Calculated properties

With r²SCAN+U, we obtain for TaWO4 (space group No. 65) a net magnetization of 0.00 Bohr magnetons per atom.

With r²SCAN+rVV10, we obtain for the 121Sb Mössbauer resonance in Ba2Sb3 (space group No. 14) an average isomer shift relative to InSb of -0.57 mm/s.

Calculations on Rb3Sc2PuSe6 (space group C2/m) with r²SCAN+rVV10 yield an electron effective mass at 2° from the a axis of 5.8 m_e and an electron m* (∥ b) of 10 m_e.

Calculations on CsYVBr6 (space group P312) with r²SCAN+U+rVV10 yield a hole effective mass in the ab plane of 28 m_e.

Calculations on Mn3Fe2Ti(PO4)6 (space group P1) with r²SCAN+U shifted to the HSE06 gap yield a real part of the refractive index at 589 nm with the electric field 5° off the b axis of 2.00, a principal refractive index at 589 nm (6° from a) of 2.05 and a refractive index at 589 nm approximately along c* of 2.23.

With r²SCAN+rVV10, we obtain for Pb5Cu2(CO3)(SO4)3(OH)6 (space group Pmn21) an atomic volume of 12.1 Å³ per atom. Experiment gives it a volume of 12.39 Å³/atom (diffraction).

With DFT-r2SCAN, we obtain for Ti5VN6 (space group No. 12) an elastic stiffness C44 of 217 GPa, an elastic stiffness C55 of 211 GPa, an elastic stiffness C66 of 195 GPa, an elastic stiffness C15 of -23.2 GPa, an elastic stiffness C25 of 21.8 GPa and an elastic stiffness C35 of -1.6 GPa.

Calculations on SrAg2Al (space group No. 62) with DFT-r2SCAN yield an orbital-resolved DOS at EF for Sr 4d (eV⁻¹ per Sr atom) of 0.37, an orbital-resolved DOS at EF for Ag 4d (eV⁻¹ per Ag atom) of 0.041 and an orbital-resolved DOS at EF for Al 3p (eV⁻¹ per Al atom) of 0.52.

Calculations on C16H14ClNO4 (space group No. 2) with r²SCAN+rVV10 yield an average net Bader charge per C atom of 0.33 e, an average net Bader charge per H atom of 0.06 e, an average net Bader charge per O atom of -1.18 e, an average net Bader charge per N atom of -1.26 e and an average net Bader charge per Cl atom of -0.15 e.

With r²SCAN+rVV10, we obtain for MgSb2Se4 (space group No. 36) an electron band mass of 0.35 m_e.

Calculations on La5Rh4 (space group No. 62) with DFT-r2SCAN yield a formation energy from the elements of -0.72 eV per atom.

With DFT-r2SCAN, we obtain for TaFe4Ga (space group No. 216) a real dielectric function ε1(633 nm) of -0.22 and an ε″(633 nm) of 22.

Calculations on BaInTe2 (space group P21/c) with r²SCAN+rVV10 yield an average net Bader charge per Ba atom of 1.42 e, an average net Bader charge per In atom of 0.61 e and an average net Bader charge per Te atom of -1.01 e.

With DFT-r2SCAN, we obtain for Mg3Cu2Ga9 (space group No. 71) a bandwidth of hyperbolic dispersion of 0.00 eV and an average interband ε₂ between 800 and 2500 nm of 59.

With DFT-HSE06, we obtain for Tm2MoSbO8 (space group No. 65) (remark: 4f levels left out) a calculated direct gap Eg^dir of 2.97 eV.

With DFT-r2SCAN, we obtain for Mn3FeP4 (space group No. 6) an average net Bader charge per Mn atom of 0.69 e, an average net Bader charge per Fe atom of 0.45 e and an average net Bader charge per P atom of -0.63 e.

Calculations on La2MgRh4P3 (space group P-4m2) with DFT-r2SCAN yield a magnitude of e²qQ/h at the Mg site of 0.685 MHz and a max. NQR freq. (Mg) of 0.206 MHz.

With DFT-r2SCAN, we obtain for Ca2HoTaO6 (space group P21/c) an electric field gradient Vzz at Ca of -2.69 ×10²¹ V/m², a (Vxx − Vyy)/Vzz at the Ca site of 0.52, a magnitude of e²qQ/h at the Ca site of 2.65 MHz, a max. NQR freq. (Ca) of 0.552 MHz, an electric field gradient Vzz at Ta of 6.31 ×10²¹ V/m² and a (Vxx − Vyy)/Vzz at the Ta site of 0.97.

With DFT-r2SCAN, we obtain for PtAuF6 (space group No. 2) an elastic stiffness C24 of -4.2 GPa, an elastic stiffness C25 of 5.5 GPa, an elastic stiffness C26 of 4.1 GPa, an elastic stiffness C34 of 8.7 GPa, an elastic stiffness C35 of 2.8 GPa and an elastic stiffness C36 of 2.3 GPa.

Calculations on kasolite (PbUSiO6·H2O) with DFT-r2SCAN yield an electron m* (∥ b) of 11 m_e.

Calculations on PdAuZn4 (space group No. 12) with DFT-r2SCAN yield an ε2 at 0.5 eV excluding the intraband (Drude) term of 70, an ε2 at 0.75 eV excluding the intraband (Drude) term of 43, an ε2 at 1 eV excluding the intraband (Drude) term of 33, an ε2 at 1.25 eV excluding the intraband (Drude) term of 26, an ε2 at 1.5 eV excluding the intraband (Drude) term of 15 and an ε2 at 2 eV excluding the intraband (Drude) term of 11.

With DFT-r2SCAN, we obtain for Na3Tl2US6 (space group C2/m) a total DOS at the Fermi energy calculated with SOC of 0.34 per eV per atom.

Calculations on TlSbO3 (space group No. 163) with DFT-HSE06 yield a calculated VBM–CBM gap of 3.24 eV.

With DFT-r2SCAN, we obtain for Mg4Pd2Ag (space group No. 166) a ħω_p of 6.26 eV, an rms Fermi velocity ⟨v_F²⟩^(1/2) of 8.73 ×10⁵ m/s, a figure of merit ρ0λ of 11.4 ×10⁻¹⁶ Ω m², a minimum plasma frequency of 5.95 eV, an ωp,max of 6.41 eV and an electrical resistivity times electron mean free path (ρ·λ) for transport along the best axis of 11.1 ×10⁻¹⁶ Ω m².

Calculations on Sc4InSnC2 (space group No. 187) with DFT-r2SCAN yield an electric field gradient Vzz at In of -31.8 ×10²¹ V/m², a (Vxx − Vyy)/Vzz at the In site of 0.00, a magnitude of e²qQ/h at the In site of 594 MHz, a max. NQR freq. (In) of 98.9 MHz, an electric field gradient Vzz at Sn of -37.4 ×10²¹ V/m² and a (Vxx − Vyy)/Vzz at the Sn site of 0.00.

With DFT-r2SCAN, we obtain for TaPt9Cu2 (space group No. 123) an ε2 at 0.5 eV excluding the intraband (Drude) term of 92, an ε2 at 0.75 eV excluding the intraband (Drude) term of 69, an ε2 at 1 eV excluding the intraband (Drude) term of 49, an ε2 at 1.25 eV excluding the intraband (Drude) term of 39, an ε2 at 1.5 eV excluding the intraband (Drude) term of 32 and an ε2 at 2 eV excluding the intraband (Drude) term of 37.

With r²SCAN+U+rVV10 shifted to the HSE06 gap, we obtain for TlNiInBr6 (space group No. 149) a refractive index perpendicular to the c axis at 589 nm of 2.09 and a refractive index at 589 nm for light polarized along c of 2.10.

Calculations on Pd8Al (space group I4/mmm) with DFT-r2SCAN (remark: metallic, and in good metals electrons carry most of the heat) yield a Pugh ratio (K/G) of 3.83, a longitudinal speed of sound of 4.76 km s⁻¹, a speed of sound (transverse waves) of 2.09 km s⁻¹, an average sound velocity of 2.36 km s⁻¹, a ΘD of 287 K and a glass limit of κ_lat of 0.83 W/m-K.

With DFT-r2SCAN, we obtain for Ti3TcRh2 (space group No. 123) a formation energy from the elements of -0.81 eV per atom.

Calculations on IrBrCl6 (space group C2/c) with r²SCAN+rVV10 yield an electron effective mass along the a axis of 11 m_e and an electron m* (∥ b) of 19 m_e.

Calculations on MgAg2Zn2Ga2 (space group No. 12) with DFT-r2SCAN yield a real dielectric function ε1(633 nm) of -22 and an ε″(633 nm) of 18.

Calculations on TeSe2 (space group No. 1) with r²SCAN+rVV10 yield an atomic volume of 29.1 Å³ per atom.